Mg2Pd3As (R-3m, No. 166) was studied in DFT-HSE06, where its mean atomic volume equals 17 Å^3/atom.
wurtsalt ZnZrN2 ((0001) biaxial strain, ε_∥ = +3%, ε_⊥ = 0) was studied in HSEsol, where its computed direct gap E_g,dir equals 3.451 eV.
MgLu2GeO6 (R3, No. 146) ((0001)-plane biaxial strain: +1.2%) was studied in DFT-r2SCAN, where its unit-cell edge length a equals 5.393 angstrom, its c-axis lattice parameter equals 13.38 angstrom, its crystal density equals 8.025 g/cc, its mean NN distance equals 1.982 angstrom, its shortest center-to-vertex distance in the O coordination polyhedron equals 1.889 angstrom and its d_max from O to its first coordination shell equals 2.314 angstrom.
Sc2AuIn (P4/mmm, No. 123) was studied in DFT-HSE06, where its lowest ω_opt(Γ) (< 0 if imaginary) equals 69.00 cm⁻¹.
YAl3 (R-3m, No. 166) was studied in DFT-HSE06, where its density of electronic states g(E) within roughly 0.4 eV on either side of the Fermi level equals 0.267 states/eV per atom.
Within HSE06+D3(BJ), Zn6Te5S (Cm, No. 8) is found to have a direction-averaged hole mass m_h (harmonic mean) of 0.326 mₑ, a Voigt–Reuss–Hill shear modulus of 19.42 GPa, a Young's modulus E in the Hill approximation of 48.51 GPa, a maximum zone-centre vibrational frequency of the computational cell of 292.7 cm⁻¹, a mixing energy relative to ZnTe and ZnS in the R-3m structure of 15.5 meV atom⁻¹ and a ν_H of 0.249.
AuHg2BSe2S2 (Pmn21, No. 31) was studied in DFT-PBEsol, where its formation energy from the elements equals -0.1 eV atom⁻¹.
RbLiSnCl6 (P312, No. 149) was studied in DFT-HSE06, where its computed direct gap E_g,dir equals 4.462 eV.
TiTa2Nb3 (P4/mmm, No. 123) was studied in PET-OMAD-S (machine-learned potential), where its lowest ω_opt(Γ) (< 0 if imaginary) equals 51.63 cm⁻¹.
YNbO4 (F-43m) was studied in DFT-HSE06, where its formation energy from the elements equals -3.2 eV atom⁻¹.
CaCdSn2O6 (Imm2, No. 44) (same cell size and shape as CaMgSn2O6) was studied in DFT-PBEsol (remark: without LO-TO splitting), where its highest phonon wavenumber at q = 0 (without LO–TO splitting) equals 754 cm⁻¹.
Within PBEsol+D3(BJ), N2IBrCl2 (P-1, No. 2) (remark: doubtful) is found to have a direction-averaged hole mass m_h (harmonic mean) of 1.375 mₑ.
Ba2ZrPbO6 (Fm-3m, No. 225) (+0.5% strain applied along the [111] axis) was studied in DFT-r2SCAN, where its computed direct gap E_g,dir equals 2.808 eV.
MoRh6Sn (P4/mmm, No. 123) was studied in DFT-r2SCAN, where its mean atomic volume equals 15 Å^3/atom.
Rb2K2SeS (Pmn21, No. 31) ((010)-plane biaxial strain: -1%) was studied in PET-OMat-S (machine-learned potential), where its mean atomic volume equals 35 Å^3/atom.
CdZnTe2 (P3m1) was studied in PBEsol+D3(BJ), where its mean atomic volume equals 30 Å^3/atom.
MoCo5 (P-62m, No. 189) was studied in mBEEF (remark: doubtful), where its density of electronic states g(E) within roughly 0.2 eV on either side of the Fermi level equals 1.023 states/eV per atom, its spin polarization near E_F equals -38.67 % and its largest on-site spin moment equals 1.543 Bohr magnetons.
ReIr5 (Cmmm, No. 65) was studied in HSEsol (remark: without LO-TO splitting), where its highest phonon wavenumber at q = 0 (without LO–TO splitting) equals 223 cm⁻¹.
Experimentally, unstrained TeO3 (VF3-type rhombohedral (phase I, beta-TeO3), R-3c) has a band gap of 3.25 eV (powder). TeO3 (R-3c, No. 167) ((0001) biaxial strain, ε_∥ = +2.4%, ε_⊥ = 0) was studied in DFT-HSE06, where its computed energy gap equals 2.6 eV.
Sc3GaSe4Te2 (C2, No. 5) was studied in DFT-PBEsol (remark: doubtful: the cell and its end members may not have kept one structure), where its mixing energy relative to Sc2Se2Te and Ga2Se2Te in the Immm structure equals 50.01 meV atom⁻¹.
NiGaSb (R-3m) was studied in DFT (LDA), where its computed energy gap equals 0.0 eV.
TiVMoRu (F-43m) (on the lattice of TiVMoCo) was studied in DFT-PBEsol, where its intrinsic resistivity at 300 K equals 10 μΩ-cm.
Within r2SCAN+D3(BJ), GeS2O8 (C2/m, No. 12) (remark: doubtful) is found to have a direction-averaged hole mass m_h (harmonic mean) of 3.981 mₑ.
Within DFT-r2SCAN, InGa3Sb2As2 (P3m1, No. 156) is found to have a crystal density of 5.465 g/cc, a mean NN distance of 2.565 angstrom, a unit-cell edge length a of 4.241 angstrom, a c-axis lattice parameter of 13.99 angstrom and an average distance from the Sb site to its 4 nearest neighbors of 2.631 angstrom.